tetragonal C3Si2Ti (I-4m2, No. 119)
functional: HSE06
calculated band gap Eg: 1.67 eV

orthorhombic Ag3Mg5 (Cmmm, No. 65)
functional: HISS
calculated band gap Eg: 0.00 eV

trigonal GaOPSr (P3m1, No. 156)
functional: evGW@r²SCAN
calculated band gap Eg: 3.20 eV

CsCdTlCl6 (P312)
functional: PBEsol
calculated band gap Eg: 2.46 eV

orthorhombic Mo3Te8W (Imm2, No. 44), (010) biaxial strain, ε∥ = +3%, ε⊥ = 0
functional: r²SCAN+rVV10
calculated band gap Eg: 0.56 eV

beta-CNb2 (P-31m, No. 162)
functional: HSE12s
calculated band gap Eg: 0.00 eV
measured: NbC0.5 (alloy, orthorhombic): band gap = 0 eV (a metal, no gap)

tetragonal Au2Mg2Y (I4/mmm, No. 139)
functional: r²SCAN+SOC
calculated band gap Eg: 0.00 eV

tetragonal Al8Cu2RhTi (P422, No. 89)
functional: HSE12s
calculated band gap Eg: 0.00 eV

tetragonal AlNaSe4Si (I-4, No. 82), in the unit cell of AgAlSiSe4
functional: HSE12
calculated band gap Eg: 3.93 eV

monoclinic CdSSeZn (Cm, No. 8), (001) biaxial strain, ε∥ = +1%, ε⊥ = 0
functional: BLYP+D3(BJ)
calculated band gap Eg: 1.11 eV
measured: Cd0.5Zn0.5S0.5Se0.5 (wurtzite, P63mc): band gap = 2.45 eV (film, 300 K, optical transmission)

3R delafossite CuO2Y, under +3% shear between [11-20] and [1-100]
functional: HSE06
calculated band gap Eg: 3.88 eV
measured: unstrained CuO2Y (phase not stated): optical gap = 3.5 eV

orthorhombic AlN2Sc (Pmmn, No. 59)
functional: HSE06
calculated band gap Eg: 1.94 eV

Pb2Sn2Se2TeS (Cm)
functional: PBE0-1/3
calculated band gap Eg: 1.42 eV

tetragonal Cd4Se5Sn (I4/mmm, No. 139), in the unit cell of Cd4SnS5
functional: HISS
calculated band gap Eg: 0.00 eV

tetragonal AlInP2 (P-4m2, No. 115), (100) plane strained biaxially by -1.5%
functional: HSE06
calculated band gap Eg: 1.96 eV
measured: Al0.5In0.5P (alloy, F-43m): smallest direct gap = 2.61 eV (film, 6e+17 carriers per cm³, p-type cladding layer in laser structure, photoreflectance)

triclinic AlGa2InS4Se2 (P1, No. 1), uniaxially strained by +2.4% along [010], zero transverse strain
functional: PBEsol
calculated band gap Eg: 0.60 eV